## K3CdB5O10 (space group P21/c)
r2SCAN+rVV10 results
remark: it relaxed far from the starting structure
formation energy: -2.4 eV per atom

## B2 InPd
PBE+D3 results
formation energy: -0.5 eV per atom
expt.: formation enthalpy -122.8 kJ/mol, or -0.6364 eV/atom (powder, 320 K, liquid-tin solution calorimetry)

## bixbyite La$_{2}$O$_{3}$
PET-OMATPES (a learned potential that was trained on r2SCAN), at its own relaxed structure and not DFT's results
formation energy: -3.7 eV per atom
expt.: La2O3 (P-3m1): formation enthalpy -428.5 kcal/mol (298 K)

## ε-FeSi (space group P2$_{1}$3)
r2SCAN results
formation energy: -0.3 eV per atom
expt.: formation enthalpy -76.9 kJ/mol (298 K)

## AuCl$_{3}$ (space group P2$_{1}$/c)
r2SCAN0 results
formation energy: -0.4 eV per atom
expt.: formation enthalpy -117.6 kJ/mol, or -0.3047 eV/atom (298.15 K)

## LuNaS$_{2}$ (space group R$\bar{3}$m)
HSE06 results
formation energy: -2.0 eV per atom

## antifluorite Mg2Sn (space group Fm-3m)
OFR2 results
formation energy: -0.2 eV per atom
expt.: formation enthalpy -76.57 kJ/mol, or -0.2645 eV/atom

## AgK$_{2}$S$_{4}$V (space group Fddd)
r2SCANh results
formation energy: -1.1 eV per atom